DFT results

1. beta-Ga2Se3 (010), 5.8 Å thick film: PBE0@PBE computed energy gap 2.99 eV [experimental value: bulk Ga2Se3 (β, Cc): band gap 1.98 eV (300 K, electrical)]
2. Si3H, sheet, with Cl for the outermost H: r2SCAN meta-GGA computed energy gap 1.15 eV
3. Br3CaClSr (space group R3m): HSE06@PBE computed energy gap 5.41 eV
4. hcp Ag (space group P63/mmc), (0001) surface, 18.8 Å film: DFT (PBEsol) computed energy gap 0.00 eV [experimental value: bulk Ag (Fm-3m): band gap 0 eV (a metal, no gap)]
5. AlBN2 (11-20) (space group R3m), 8.5 Å thick film: DFT (PBE) computed energy gap 2.44 eV
6. indium gallium aluminum nitride In2GaAlN4 (space group P3m1), (11-20)-oriented surface, 8.4 Å thick film: TPSS computed energy gap 0.84 eV
7. GeSi3 (space group R3m): HSE06@PBE computed energy gap 1.10 eV
8. zirconium tin selenide ZrSn3Se8, 2D sheet: revPBE computed energy gap 0.21 eV
9. indium gallium aluminum phosphide InGa2Al3P6 (space group Cm): HSE06@PBE computed energy gap 2.24 eV
10. beta-Li3O4P: r2SCAN meta-GGA computed energy gap 6.83 eV [experimental value: Li3O4P (Pnma): optical gap 8.37 eV (single crystal, 78 K, optical absorption edge at K = 100 cm-1)]
11. GaAl4P5 (space group Cm): DFT (PBE) computed energy gap 1.55 eV
12. GeSeSnTe (space group Pmc21): r2SCAN meta-GGA computed energy gap 0.54 eV
13. K4PtPd (space group R-3m): r²SCAN+rVV10+SOC computed energy gap 0.89 eV
14. ZrSiN2O (space group Cc): LDA+U computed energy gap 3.31 eV
15. Al4AsP3 (space group Amm2): PBEsol0 computed energy gap 2.62 eV
16. CaB2C2 (space group I4/mcm): HSE06 hybrid DFT computed energy gap 1.03 eV
17. α-quartz SiO2 (space group P3121), (0001) surface, 11.0 Å film: HSE06@PBE computed energy gap 5.55 eV [experimental value: bulk SiO2 (quartz, P3121): band gap 9.0 eV (approximate)]
18. Hf2O8PbSi (space group I-4m2): HSE06@PBE computed energy gap 3.82 eV
19. indium gallium aluminum phosphide InGaAlP3 (space group P3m1), (11-20)-oriented surface, 8.0 Å thick film: HSE06@PBE computed energy gap 2.09 eV
20. gallium aluminum sulfide GaAlS3 (space group C2/m), (001)-oriented surface, 20.3 Å thick film: AM05 computed energy gap 1.52 eV
21. scandium zirconium gallium germanide ScZrGa2Ge2 (space group Amm2): DFT (PBEsol) computed energy gap 0.00 eV
22. niggliite (PtSn), (11-20)-oriented surface, 8.2 Å thick film: revPBE computed energy gap 0.00 eV [experimental value: bulk PtSn (B8_1, P63/mmc): band gap 0 eV (a metal, no gap)]
23. rock salt SeSr (space group Fm-3m): DFT (PBE) computed energy gap 2.23 eV [experimental value: optical gap 3.73 eV (NaCl type, 300 K, absorption edge)]
24. aluminum bismuth oxide AlBiO3 (space group R-3), (11-20)-oriented surface, 7.6 Å thick film: r2SCAN meta-GGA computed energy gap 3.08 eV